Within r2SCAN+D4, Ba2GdInTe5 [Cmc21] is found to have a formation energy from the elements of -1.57 eV/atom. tetragonal Na₃PS₄ [No. 114] was studied in r2SCAN+rVV10 (remark: the highest polar mode's), where its TO phonon frequency at Γ equals 561 1/cm. Within GGA-PBE, monoclinic CaTiSiO₅ [No. 15] is found to have a formation energy from the elements of -3.04 eV/atom. Measurements on CaTiSiO5 (P21/c) find a formation enthalpy of -613.95 kcal/mol (298 K). Within optB86b-vdW, Heusler Pd₂TiSn is found to have a total magnetic moment per atom of 0.00 μ_B/atom. Within PBEsol, Reuss's bound at 300 K, on the crystal relaxed again in that, clinopyroxene CaFeSi₂O₆ is found to have a bulk modulus B of 106 GPa. When CaFeSi2O6 (C2/c) is measured, the bulk modulus is 119 GPa (hedenbergite, K' assumed 4, DAC powder XRD). Within r²SCAN, PtHg [P4/mmm] is found to have an a-axis lattice constant of 2.999 Å and a c-axis lattice parameter of 3.917 Å. As measured, it has a = 2.971, c = 3.825 Å (diffraction). Within r2SCAN+D4, alpha-CaB₄O₇ is found to have an a-axis lattice constant of 7.782 Å, a lattice constant b of 9.874 Å, a c-axis lattice parameter of 14.373 Å and a lattice angle β of 121.55 degrees. Within HSEsol, cubic K₂Cd(CN)₄ [No. 227] is found to have an average volume per atom of 23.9 Å3/atom. In the lab, K2Cd(CN)4 (Fd-3m) shows a volume of 24.06 Å³/atom (diffraction).